Computed values

We ran PET-OMat-S (machine-learned potential) on Co3PtSi4 (space group R3) and found that its shear modulus (VRH average) is 75.67 GPa, its Young's modulus E in the Hill approximation is 202.3 GPa, its c$_{11}$ is 307.2 GPa, its c$_{12}$ is 154.0 GPa, its c$_{13}$ is 147.4 GPa and its c$_{33}$ is 349.1 GPa.
When Pd$_4$Al$_3$Sn (space group R3) is calculated with PET-MAD-S 1.6 (machine-learned potential), the shear modulus (VRH average) is 54.86 GPa, the Young's modulus E in the Hill approximation is 145.4 GPa, the c$_{11}$ is 214.5 GPa, the c$_{12}$ is 96.94 GPa, the c$_{13}$ is 103.5 GPa and the c$_{33}$ is 212.3 GPa.
We ran MACE-MPA-0 (machine-learned potential) on BaSrNb$_2$O$_6$ (space group P4/mmm) and found that its shear modulus (VRH average) is 72.53 GPa, its Young's modulus E in the Hill approximation is 189.5 GPa, its c$_{11}$ is 310.0 GPa, its c$_{12}$ is 90.99 GPa, its c$_{13}$ is 88.88 GPa and its c$_{33}$ is 307.8 GPa.
When Ge$_8$STe$_7$ (space group Pmmm) is calculated with PET-OMAD-S (machine-learned potential), the shear modulus (VRH average) is 31.08 GPa and the Young's modulus E in the Hill approximation is 79.34 GPa.
When InB$_3$N$_4$ (space group P$\bar{4}$3m) is calculated with DFT-PBEsol, the shear modulus (VRH average) is 150.9 GPa, the Young's modulus E in the Hill approximation is 383.2 GPa, the c$_{11}$ is 457.3 GPa, the c$_{12}$ is 187.7 GPa and the c$_{44}$ is 162.7 GPa.
We ran PET-OMAD-S (machine-learned potential) on TiNbGe$_4$ (space group Amm2) and found that its shear modulus (VRH average) is 64.05 GPa and its Young's modulus E in the Hill approximation is 163.6 GPa.
When HgZnSTe (space group R3m) is calculated with DFT-PBE, the shear modulus (VRH average) is 19.10 GPa, the Young's modulus E in the Hill approximation is 50.45 GPa, the c$_{11}$ is 76.65 GPa, the c$_{12}$ is 32.99 GPa, the c$_{13}$ is 29.11 GPa and the c$_{33}$ is 86.85 GPa.
When MgHg3Sn2Se8 (space group C2) is calculated with PET-OMAD-S+D3(BJ) (machine-learned potential), the shear modulus (VRH average) is 17.09 GPa, the Young's modulus E in the Hill approximation is 44.51 GPa, the Voigt-Reuss-Hill Poisson ratio ν$_{VRH}$ is 0.302, the speed of sound (longitudinal, polycrystalline) is 2.973 km s⁻¹, the speed of sound (shear waves, polycrystal) is 1.582 km s⁻¹ and the Θ$_D$ (elastic) is 177.7 K.
We ran MACE-MPA-0 (machine-learned potential) on Ti3Nb2C2N3 (space group R3m) and found that its shear modulus (VRH average) is 158.1 GPa, its Young's modulus E in the Hill approximation is 402.3 GPa, its c$_{11}$ is 511.3 GPa, its c$_{12}$ is 184.0 GPa, its c$_{13}$ is 208.5 GPa and its c$_{33}$ is 430.1 GPa.
When open-framework silicon (Si24) (space group Cmcm) is calculated with DFT (LDA), the shear modulus (VRH average) is 49.57 GPa, the Young's modulus E in the Hill approximation is 124.3 GPa, the ΔE relative to C2/m is 27.39 meV per atom, the Voigt-Reuss-Hill Poisson ratio ν$_{VRH}$ is 0.254 and the theoretical Vickers hardness (H$_v$, empirical model) is 7.485 GPa. When Si (Fd-3m) is measured, the shear modulus is 65 GPa, the Young's modulus is 169 GPa (single crystal, bulk crystal) and the Poisson's ratio is 0.23 (substrate). When Si (diamond, Fd-3m) is measured, the Knoop hardness is 1150 kgf/mm², or 11.28 GPa (300 K).
When ZnPbS$_2$ (space group R$\bar{3}$m) is calculated with WC, the shear modulus (VRH average) is 32.65 GPa, the Young's modulus E in the Hill approximation is 86.77 GPa, the c$_{11}$ is 115.1 GPa, the c$_{12}$ is 66.44 GPa, the c$_{13}$ is 65.54 GPa and the c$_{33}$ is 138.5 GPa.
We ran CHGNet 0.3.0 (machine-learned potential) on α-MoSi2 (space group I4/mmm) and found that its shear modulus (VRH average) is 40.77 GPa, its Young's modulus E in the Hill approximation is 115.1 GPa, its ΔE relative to P6222 is 26.17 meV per atom, its Voigt-Reuss-Hill Poisson ratio ν$_{VRH}$ is 0.412, its speed of sound (longitudinal, polycrystalline) is 6.620 km s⁻¹ and its speed of sound (shear waves, polycrystal) is 2.565 km s⁻¹. Experimentally, it has a shear modulus of 164.8 GPa (tetragonal, about 95% dense, 5.991 g/cc), a Young's modulus of 407 GPa (ceramic, 5% porosity) and a Poisson's ratio of 0.15 (single crystal, ultrasonic pulse echo at room temperature).
When Ga$_2$AlAsSb$_2$ (space group P3m1) is calculated with MACE-MPA-0 (machine-learned potential), the shear modulus (VRH average) is 26.63 GPa, the Young's modulus E in the Hill approximation is 68.49 GPa, the c$_{11}$ is 95.24 GPa, the c$_{12}$ is 34.91 GPa, the c$_{13}$ is 28.43 GPa and the c$_{33}$ is 106.4 GPa.
When Mn$_2$FeNi (space group P4/mmm) is calculated with SevenNet-l3i5 (machine-learned potential) (remark: doubtful: it relaxed to a cell whose proportions differ from the given one's by over 8%), the shear modulus (VRH average) is 69.50 GPa, the Young's modulus E in the Hill approximation is 181.2 GPa, the c$_{11}$ is 207.5 GPa, the c$_{12}$ is 164.3 GPa, the c$_{13}$ is 106.6 GPa and the c$_{33}$ is 219.8 GPa.
We ran PET-OMat-S (machine-learned potential) on Ga$_4$As$_3$ (space group R$\bar{3}$m) and found that its shear modulus (VRH average) is 5.96 GPa, its Young's modulus E in the Hill approximation is 17.24 GPa, its c$_{11}$ is 62.53 GPa, its c$_{12}$ is 47.60 GPa, its c$_{13}$ is 48.57 GPa and its c$_{33}$ is 62.19 GPa.
We ran DFT-PBE on PtP2 (space group C2/c) and found that its shear modulus (VRH average) is 74.06 GPa, its Young's modulus E in the Hill approximation is 186.7 GPa, its Voigt-Reuss-Hill Poisson ratio ν$_{VRH}$ is 0.260, its speed of sound (longitudinal, polycrystalline) is 5.244 km s⁻¹, its speed of sound (shear waves, polycrystal) is 2.985 km s⁻¹ and its Θ$_D$ (elastic) is 383.3 K.